DFT results

At the PBEsol level, CdZnMo2O8 (space group P2) (+1.6% biaxial strain in the (100) plane) shows a cell parameter a of 4.757 Å, a unit-cell edge length b of 5.934 Å, a c-axis lattice parameter of 5.018 Å, a crystallographic density D_x of 5.835 g/cm^3, a ⟨d_NN⟩ of 1.871 Å and a minimum distance from Zn to its nearest neighbors of 2.006 Å.
According to PET-OMat-S (machine-learned potential), HfTa3CN3 (space group Amm2, #38) has a lowest zone-centre optic mode frequency (negative when imaginary) of 99.02 cm-1.
At the PBEsol level, TaW (space group P3m1, #156) shows an atomic volume of 17 Å^3/atom.
At the RPBE+D3 level, a sheet of LiBiCl4 shows an electron affinity (EA) of 4.5 eV.
At the LDA level, chalcopyrite zinc silicon arsenide shows a lowest zone-centre optic mode frequency (negative when imaginary) of 74.48 cm-1.
At the PET-OMat-S (machine-learned potential) level, hafnium titanate (space group Pmn21, #31) shows an atomic volume of 12 Å^3/atom.
At the PBEsol level, MgCd2ZnS4 (space group P3m1, #156) (P3m1 ordering, 10% unlike pairs) shows a crystallographic density D_x of 4.047 g/cm^3, a ⟨d_NN⟩ of 2.425 Å, a cell parameter a of 3.997 Å and a c-axis lattice parameter of 26.26 Å.
According to PBE, TaNb2 (space group Fmmm) (-0.8% biaxial strain in the (001) plane) has an atomic volume of 18 Å^3/atom.
According to PBEsol, SrBiCuSe3 (space group Cmcm) has an electron band mass of 0.26 m₀.
According to MACE-MPA-0 (machine-learned potential), SrCaSn2O6 (space group Fm-3m, #225) has a bulk modulus K of 146 GPa.
At the HSE06 level, Ba2HfPbO6 (space group P4/mmm, #123) shows a computed E_gap of 1.6 eV.
According to PET-MAD-S 1.6 (machine-learned potential), GeSiO4 (space group P-421m, #113) (uniaxially strained by +1% along [001]) has an atomic volume of 9 Å^3/atom.
In experiments on unstrained MgO (periclase, Fm-3m), the density is 3.6 g/cm³ (298 K). At the PBE level, wurtzite MgO (space group P63mc) (+0.75% biaxial strain in the (0001) plane) shows a cell parameter a of 3.337 Å, a c-axis lattice parameter of 5.056 Å, a crystallographic density D_x of 2.746 g/cm^3, a ⟨d_NN⟩ of 1.995 Å, a minimum distance from O to its nearest neighbors of 1.995 Å and a distance from oxygen to the furthest atom in its first coordination sphere of 2.009 Å.
According to SevenNet-0 (machine-learned potential), NbCoCu (space group Imma, #74) (uniaxially strained by +1.2% along [001]) has an energy difference ΔE with respect to the unstrained lattice of 0.697 meV per atom and a uniaxial tensile stress (negative in compression) of 1.379 GPa.
At the PBE level, ZrSnS4 (space group P2/m) (remark: doubtful: it includes the strain energy of another functional's geometry) shows a heat of formation of -0.9 eV atom⁻¹.
According to vdW-DF-C09, barium aluminum tantalate (space group P4/mmm, #123) (ε_biax = +2% in the (100) plane) has a computed E_gap of 0.9 eV.
In the lab, unstrained NaCaAsO4 (Pnma) shows a volume of 14.32 Å³/atom (173 K, diffraction). At the PET-OMat-S (machine-learned potential) level, NaCaAsO4 (space group Pnma, #62) (ε_biax = +1.5% in the (001) plane) shows an atomic volume of 15 Å^3/atom.
In experiments on KSnS2 (R-3m), the volume is 24.89 Å³/atom (diffraction). According to PBE, KSnS2 (space group R-3m, #166) has an atomic volume of 27 Å^3/atom.
According to HSE06, Mg2AsBr (space group R3m, #160) (keeping the Mg2AsCl lattice) has a computed smallest direct gap of 0.877 eV.
According to PET-OMat-S (machine-learned potential), NiRu2 (space group Immm) has an atomic volume of 13 Å^3/atom.
According to PBEsol, a sheet of NiSBr has a density of electronic states g(E) within roughly 0.2 eV on either side of the Fermi level of 0.643 states/eV per atom.
According to PBE, TiWN2 (space group P4/mmm, #123) (remark: doubtful: it includes the strain energy of another functional's geometry) has a heat of formation of -0.7 eV atom⁻¹.
At the PBEsol level, YSc2Ga3N6 (space group Cm) shows an electron band mass of 0.44 m₀.
According to PBEsol, SiGe2N4 (space group P21/m, #11) ((010) biaxial strain, ε_∥ = +3%, ε_⊥ = 0) has a ⟨d_NN⟩ of 1.807 Å, a minimum distance from Ge to its nearest neighbors of 1.851 Å and a distance from germanium to the furthest atom in its first coordination sphere of 1.901 Å.